Simulation summary

We ran r2SCAN on SrCaLi (P4/nmm, no. 129) and found that its formation energy is 0.03 eV atom⁻¹.

We ran LDA on GaNbO4 (P21212) and found that its V/N is 10.6 Å³/atom. Measurements on GaNbO4 (C2) find a volume of 12.59 Å³/atom (diffraction).

When YGaO3 (R32, no. 155) is calculated with r2SCAN+D3(BJ)-ATM, the CBM effective mass is 0.39 m_e.

When K2SnCl2I4 (C2/m, no. 12) is calculated with r2SCAN, the frequency of the lowest Γ-point optical mode (negative values denote imaginary frequencies) is -28.52 cm-1.

When NbZr5N6 (P4/mmm, no. 123) is calculated with HSE03+SOC, the D(E) averaged from about 0.4 eV below to about 0.4 eV above E_F is 0.310 states/eV per atom.

We ran rVV10 on Ti3Se2S4 (C2/m, no. 12) (2 GPa) and found that its D(E) averaged from about 0.2 eV below to about 0.2 eV above E_F is 0.238 states/eV per atom.

We ran BLYP on LaTi2CoIr (Cmcm) and found that its D(E) averaged from about 0.2 eV below to about 0.2 eV above E_F is 0.925 states/eV per atom.

We ran r2SCAN+D3(BJ)-ATM on BaCu2SiSe2Te2 (C2, no. 5) and found that its V/N is 27.0 Å³/atom.